Simulation summary

## δ′-NbN in P63/mmc
LAK results
mean density of states in a window of roughly ±0.2 eV centred on EF: 0.163 states/eV per atom
average Fermi velocity: 4.244 10⁵ m/s

## VHf3CN3 in No. 38, +4.5% shear, axes [010] and [001]
LAK results
net spin moment: 0.25 Bohr magnetons per atom

## GaBaGeH in No. 156, (11-20) biaxial strain, ε = +1.5%
PET-OMat-S (machine-learned potential) results
volume per atom: 22.3 Å³ per atom

## HfZrO4 in P-4m2, +0.8% uniaxial strain along [110]
DFT (PBE) results
remark: doubtful
reciprocal of the direction-averaged inverse hole effective mass: 1.534 m0

## Hg2MnO3 in No. 59
r2SCAN meta-GGA results
net spin moment: 0.00 Bohr magnetons per atom

## Nb2P5 in Pnma, +1% biaxial strain in the (001) plane
SevenNet-0 (machine-learned potential) results
volume per atom: 16.3 Å³ per atom

## BN in No. 187
GFN1-xTB (tight binding) results
volume per atom: 9.3 Å³ per atom
experiment: BN (F-43m): volume 5.91 Å³/atom (diffraction)

## ordered CdS0.2Se0.8 in No. 160
Stillinger-Weber (force field) results
lowest q = 0 optical phonon frequency ν_opt (minus sign if imaginary): 42.43 cm^-1

## ordered W0.5Mo0.5Se2, ultrathin sheet
DFT (PBE) results
remark: doubtful: it includes the strain energy of another functional's geometry
formation energy from the elements: -0.51 eV atom⁻¹

## InKRb2F6 in No. 225
DFT (PBEsol) results
remark: doubtful
reciprocal of the direction-averaged inverse hole effective mass: 2.151 m0

## RuGe in No. 194
HSE06 hybrid DFT results
calculated energy band gap: 0.00 eV
experiment: RuGe (B20 cubic, P213): band gap 0.15 eV (ceramic, electrical resistivity)

## VAlZn4O8 in No. 10, +2.4% axial strain in the [001] direction
DFT (PBE) results
volume per atom: 10.6 Å³ per atom

## CuAu-ordered In0.5Ga0.5Sb, -1.2% axial strain in the [100] direction
MACE-MPA-0 (machine-learned potential) results
E_strained − E_unstrained: 0.875 meV per atom
uniaxial stress σ (positive in tension): -0.706 GPa

## CdZnSc4O8 in F-43m
DFT (PBEsol) results
volume per atom: 12.4 Å³ per atom

## GaIn2S3, ultrathin sheet
DFT (PBEsol) results
mean nearest-neighbour distance: 2.422 angstrom
vertical height h between the lowest and highest atoms: 5.316 angstrom
cell parameter a: 3.741 angstrom
unit cell dimension b: 19.51 angstrom
mean S-site bond distance (CN = 3): 2.455 angstrom

## HfSSe, ultrathin sheet
DFT (PBE) results
electron affinity: 4.96 eV

## Bi3SbSe3Te3 in No. 6
PBE+rVV10L results
calculated energy band gap: 0.31 eV

## ordered WS1.5Te0.5 in No. 44, +1% axial strain in the [100] direction
rev-vdW-DF2 results
E_strained − E_unstrained: 1.201 meV per atom
uniaxial stress σ (positive in tension): 1.874 GPa

## CrSb in No. 63
DFT (PBEsol) results
volume per atom: 19.3 Å³ per atom
experiment: CrSb (P63/mmc): volume 19.88 Å³/atom (diffraction)

## CoPtFe2 in No. 47
DFT (PBEsol) results
volume per atom: 12.3 Å³ per atom

## AlAgSeS in No. 24, (001) biaxial strain, ε = -3%
DFT (PBEsol) results
cell parameter a: 5.515 angstrom
unit cell dimension b: 5.668 angstrom
cell length c: 11.21 angstrom
crystal density: 4.661 g/cm3
mean nearest-neighbour distance: 2.349 angstrom
shortest center-to-vertex distance in the Al coordination polyhedron: 2.270 angstrom

## hexagonal La2O3 in P-3m1
HSE06@PBE results
calculated energy band gap: 5.72 eV
experiment: band gap 5.5 eV

## 6H-ZnS in P63mc, started as P63mc (form 1)
DFT (PBEsol) results
volume per atom: 19.2 Å³ per atom
experiment: ZnS (8-layer polytype, P63mc): volume 19.71 Å³/atom (diffraction)

## ordered Cd0.5Hg0.5Te in No. 156, +1% axial strain in the [11-20] direction
r2SCAN meta-GGA results
remark: without LO-TO splitting
top zone-centre optical mode: 139 cm^-1